Simulation summary

crystal  space group  theory  formation energy per atom [eV/atom]  expt.
Fe3Se4  C2/m  r²SCAN  -0.33  formation enthalpy -235 kJ/mol, or -0.3479 eV/atom (powder, 298.15 K, assessed thermochemical data)